Calculated properties

compound & symmetry & case & expt. & method & result \\
\hline
Rb$_2$CuS$_2$ & Immm, orthorhombic & - & - & r2SCANh & mean atomic volume 26.1 Å³ per atom \\
chalcopyrite ZnGeSb2 & I-42d & (101) surface & - & r2SCAN+rVV10 & surface energy γ 0.74 J/m^2 \\
Mn$_2$Ni$_3$Ga & P$\bar{3}$m1, trigonal & - & - & r²SCAN & enthalpy of formation -0.34 eV atom⁻¹ \\
cubic Ti$_2$C & - & - & - & r²SCAN & mean atomic volume 13.3 Å³ per atom \\
orthorhombic ordered Rb$_{0.25}$K$_{0.5}$Li$_{0.25}$Ge$_{0.5}$Si$_{0.5}$ & Pnma & - & - & r²SCAN & mean atomic volume 29.7 Å³ per atom \\
WMo$_3$ & Fm$\bar{3}$m, cubic & - & - & r²SCAN & mean atomic volume 15.7 Å³ per atom \\
CdMn$_4$Se$_5$ & Cmcm, orthorhombic & - & - & r2SCAN+rVV10 & density 5.95 g cm⁻³; energy relative to the most stable decomposition products 33 meV atom⁻¹; cohesive energy of the solid 3.72 eV atom⁻¹ \\
Y$_2$BiO$_5$ & P2$_1$/c, monoclinic & - & - & r2SCAN+rVV10 & mean atomic volume 14.4 Å³ per atom \\
BiNbO$_4$ & C2/c, monoclinic & - & BiNbO4 (phase not stated): density 7.297 g/cm³ (from XRD lattice parameters) & r²SCAN & density 7.69 g cm⁻³; energy relative to the most stable decomposition products 18 meV atom⁻¹; cohesive energy of the solid 5.63 eV atom⁻¹ \\
LaCCl & C2/m, monoclinic & - & - & r2SCAN+rVV10 & mean atomic volume 23.1 Å³ per atom \\
Mg$_2$V$_3$S$_5$ & C2/m, monoclinic & - & - & HSE & calculated E$_{gap}$ 3.14 eV \\
Ba$_3$RuO$_5$ & Pnnm, orthorhombic & - & - & r²SCAN & mean atomic volume 16.7 Å³ per atom \\
Co3 Na1 O12 Ru4 & Im-3, #204 & (100) facet & - & r²SCAN & surface energy γ 1.53 J/m^2 \\
Ti & P6/mmm & - & Ti (P63/mmc): volume 17.64 Å³/atom (diffraction) & r²SCAN & mean atomic volume 17.1 Å³ per atom \\
Al4As2Se3 & Imm2 & - & - & r2SCAN+rVV10 & enthalpy of formation -0.81 eV atom⁻¹ \\
Ni3Pd4 & I4/mmm & - & - & r²SCAN & mean atomic volume 13.2 Å³ per atom \\